Calculated properties

* CuFeIr₆ (P4/mmm), uniaxially strained by -1.2% along [110]: HSE06 total magnetic moment per atom 0.7 Bohr magnetons per atom
* FeMnNi₃Pt₃ (C2/m): GGA-PBEsol total magnetic moment per atom 1.2 Bohr magnetons per atom
* AgCd₂V (P4/mmm), fixed VCuCd₂ cell: GGA-PBEsol total magnetic moment per atom 0.0 Bohr magnetons per atom
* Co₄MgTi₃ (R-3m): LDA total magnetic moment per atom 0.1 Bohr magnetons per atom
* Ni₇Ta (Fm-3m): WC (remark: doubtful) total magnetic moment per atom 0.1 Bohr magnetons per atom
* Al₄CuMnSc₂ (Amm2): GGA-PBEsol total magnetic moment per atom 0.2 Bohr magnetons per atom
* Cl₂FeH₄O₂ (C2/m): r2SCAN+rVV10 total magnetic moment per atom 0.4 Bohr magnetons per atom; vs measured: saturation moment per atom = 0.4722 μB (in a saturating field, 4 K, static-field magnetization)
* Cr₂NbO₈Ti (C222), at 6 gigapascals: vdW-DF-cx total magnetic moment per atom 0.4 Bohr magnetons per atom
* gadolinium copper oxide (I4/mmm), at 4 gigapascals: GGA-PBEsol total magnetic moment per atom 2.0 Bohr magnetons per atom
* F₆NO₂Pt (Cmmm), at 4 gigapascals: HSE06+D3(BJ) total magnetic moment per atom 0.1 Bohr magnetons per atom
* AlRe₂V₃ (P4/mmm), fixed V₃Ta₂Al cell: r²SCAN total magnetic moment per atom 0.3 Bohr magnetons per atom
* chromium titanium aluminium carbide (P6₃/mmc), at 10 gigapascals: OFR2 total magnetic moment per atom 0.3 Bohr magnetons per atom
* Co₃LuPu₄ (I4/mcm): r²SCAN (remark: doubtful) total magnetic moment per atom 2.6 Bohr magnetons per atom
* AuCrNNi₂ (P4/mmm): AM05 (remark: not the ground state) total magnetic moment per atom 0.5 Bohr magnetons per atom
* Co₂NiTi (P4/mmm), at 5 gigapascals: LDA total magnetic moment per atom 0.2 Bohr magnetons per atom
* Cs₂F₆Rh (P-3m1): HSE06 total magnetic moment per atom 0.1 Bohr magnetons per atom
* CKO₅Pu (P6₃/mmc): HISS total magnetic moment per atom 0.4 Bohr magnetons per atom
* Fe₂Mn₅Ni₇ (P4/mmm), under biaxial strain of +3.6% in the (001) plane: r²SCAN total magnetic moment per atom 2.3 Bohr magnetons per atom
* alpha′-CoFe, uniaxially strained by +0.8% along [001]: r²SCAN total magnetic moment per atom 2.4 Bohr magnetons per atom; vs measured: unstrained CoFe (ordered CsCl type, Pm-3m): saturation moment per atom = 2.5 μB (298 K, atomically ordered, approximate value)
* CoPd (R-3m), at 3 gigapascals: PBEsol+SOC total magnetic moment per atom 1.1 Bohr magnetons per atom; vs measured: CoPd (phase not stated) at ambient pressure: saturation moment per atom = 1.16 μB
* CoIr₂Zn (P4mm): r²SCAN total magnetic moment per atom 0.4 Bohr magnetons per atom
* SSe₉Sn₃V₂ (P3m1): r2SCAN+rVV10 total magnetic moment per atom 0.1 Bohr magnetons per atom
* La2FeTe (R-3m): LDA total magnetic moment per atom 0.3 Bohr magnetons per atom
* Cl₂CoO₂Sr₂ (I4/mmm): r2SCAN+rVV10 total magnetic moment per atom 0.4 Bohr magnetons per atom